Computed values

compound  space group  case  method  remark  result  measured
ScIn(BO3)2  R-3  -  r2SCAN  -  κ$_{L}$ along the highest-κ direction at 300 K (r2SCAN, BTE) 14.70 W m-1 K-1  -
ordered ZnSn$_{0.5}$Si$_{0.5}$As$_{2}$  I$\bar{4}$, No. 82  -  r²SCANh  -  formation energy per atom -0.3 eV atom⁻¹  -
Y$_{4}$Ti$_{3}$O$_{12}$  P$\bar{1}$, No. 2  -  a fit to the RPA's screening (on r²SCAN's bands)  -  range-separation parameter μ 1.42 Å⁻¹  -
ScHfSn  P4/nmm, No. 129  -  PBEsol  -  magnetization M 0.0 μ_B/atom  -
Sr$_{5}$CaO$_{6}$  C2/m, No. 12  -  r2SCAN  -  calculated energy band gap 3.8 eV  -
(110)-oriented Ba$_{2}$BiO$_{4}$ surface  I4/mmm, No. 139  -  r2SCAN  -  ionization energy 4.8 eV  -
RbCuHfTe3  Pnma  -  HSE06  -  calculated energy band gap 0.6 eV  -
Li$_{2}$HgSiO$_{4}$  I$\bar{4}$2m, No. 121  -  r2SCAN  -  hydrostatic piezoelectric charge coefficient 0.0 pC/N; maximum shear piezoelectric coefficient 10.7 pC/N; largest squared coupling factor of the thickness-shear mode 7.64 %  -
Na2Sb4O7  C2/c  -  r²SCANh  -  low-frequency dielectric constant 14  -
Hf$_{2}$GaC  P6$_{3}$/mmc, No. 194  -  r2SCAN  -  shear modulus 110 GPa; E-modulus 266 GPa  -
Pb(OH)Cl  C2/m  -  an optimally tuned hybrid with spin-orbit coupling  -  calculated energy band gap 4.4 eV  -
Sr$_{2}$TaNb$_{4}$O$_{9}$  P4/mmm, No. 123  -  r²SCAN+rVV10  -  lowest principal plasma energy 0.95 eV; intermediate-to-maximum principal plasma frequency ratio 1; flat-surface absorptance averaged over the solar spectrum 62 %; visible light transmission (VLT) at 10 nm film thickness 48 %; −ε$_{1}$/ε$_{2}$ at 633 nm 0.00; R(633 nm) 31 %  -
ordered Mg$_{0.25}$Cd$_{0.25}$Zn$_{0.5}$O  Pc, No. 7  -  HSE06  -  volume 13 Å^3/atom  -
Rb2Sn2S3  I213  -  r²SCAN+rVV10  -  shear modulus 3 GPa; E-modulus 7 GPa  -
CaIrF6  R-3  -  r2SCAN  -  formation energy per atom -2.6 eV atom⁻¹  -
BaSn3S4  Pm  -  r2SCAN  -  formation energy per atom -1.0 eV atom⁻¹  -
Fe$_{3}$Rh  P4/mmm, No. 123  -  r2SCAN  -  formation energy per atom -0.2 eV atom⁻¹  -
HgBe$_{2}$Se$_{3}$  Cc, No. 9  -  Boltzmann equation in r²SCAN  -  proportion of κ$_{L}$ due to wave-like phonon tunnelling at 300 K (Boltzmann equation, r2SCAN) 5.08 %; r2SCAN BTE mode-averaged phonon linewidth normalized by frequency at 300 K 1.67 %; mean κ$_{lat}$ at T = 300 K obtained by solving the phonon Boltzmann equation with r2SCAN force constants 3.15 W m-1 K-1  -
Ag$_{2}$SnSeS$_{2}$  Cmc2$_{1}$, No. 36  -  an optimally tuned hybrid (PBE-based)  -  optimally tuned α$_{SR}$ 27.6 %; spread of the WF selected for tuning 2.08 Å²  -
K$_{5}$AgI$_{4}$  I4/mmm, No. 139  -  r²SCAN+rVV10  -  magnetization M 0.0 μ_B/atom  -
ordered BeTe$_{0.5}$S$_{0.5}$  I$\bar{4}$2d, No. 122  -  r2SCAN  -  volume 18 Å^3/atom  -
orthorhombic MgGeN$_{2}$  Pna2$_{1}$, No. 33  temperature: 300, mass of: Ge, mass: 28.1  Boltzmann equation in r²SCAN, with Ge's mass set to 28.1  -  share of κ$_{lat}$ due to interband phonon tunnelling at 300 K (r2SCAN, Boltzmann equation, mass substitution on one element) 0.48 %; four-phonon contribution to the total scattering rate of heat-carrying phonons at 300 K with one element's mass modified (BTE, r2SCAN) 2.3 %; phonon mean free path at 50% cumulative lattice thermal conductivity at 300 K (BTE, r2SCAN, one element's mass changed) 222.2 nm; BTE-calculated LTC along the a axis at 300 K using r2SCAN with one element assigned a different mass 76.47 W m-1 K-1; r2SCAN lattice thermal conductivity κ$_{lat}$ in the b direction at 300 K from the Boltzmann transport equation with one element's mass altered 76.66 W m-1 K-1; κ$_{ph}$ ∥ c (300 K, phonon BTE, DFT-r2SCAN, modified mass for one element) 78.48 W m-1 K-1  -
Mg$_{6}$NiTe$_{2}$  P$\bar{6}$2m, No. 189  -  r²SCAN+rVV10, with independent particles  -  k (film, λ = 365 nm) 2.55; Re(ñ) of the film at 365 nm 2.16  -
LuNi$_{2}$B$_{2}$C  I4/mmm, No. 139  -  r2SCAN  -  magnetization M 0.0 μ_B/atom  -
4H-SnSe$_{2}$  P6$_{3}$mc, No. 186  -  HSE06+D3  -  volume 25 Å^3/atom  SnSe2 (P-3m1): volume = 25.74 Å³/atom (diffraction)
Y$_{2}$AlGe$_{2}$Si  Pnma, No. 62  -  r2SCAN  -  magnetization M 0.0 μ_B/atom  -
NiAsO3  P-31m  -  r2SCAN  -  bulk modulus B 103 GPa  -
AgZn$_{2}$GaSe$_{4}$  I$\bar{4}$2m, No. 121  -  HSE06  -  calculated energy band gap 1.8 eV  -
pseudobrookite Sc$_{2}$TiO$_{5}$  -  -  G0W0 with the Bethe-Salpeter equation (from r²SCAN)  estimated for the indirect exciton, with the direct one at 4.43 eV  calculated optical energy gap from BSE on top of G0W0 4.35 eV  -
La4Cu3Sb8  I-42m  (102) surface  r2SCAN  -  vacuum work function 4.1 eV  -
GaTi$_{8}$N$_{4}$  I4/m, No. 87  -  r²SCAN+DMFT at 600 K with no U on the anions  -  DMFT optical spectral weight below 0.5 eV relative to band theory 97 %; light transmittance τ$_{v}$ (metal film, thickness 10 nm, DMFT) 26 %; DMFT solar absorptance of a flat surface 44.7 %; DMFT absorption coefficient at 5000 nm 24.9 per μm; DMFT reflectance at 5000 nm 82 %; E$_{g}$ from paramagnetic DMFT optics 0.0 eV  -
Mg$_{2}$VRh$_{5}$B$_{2}$  P4/mbm, No. 127  -  PBEsol  -  bulk modulus B 214 GPa  -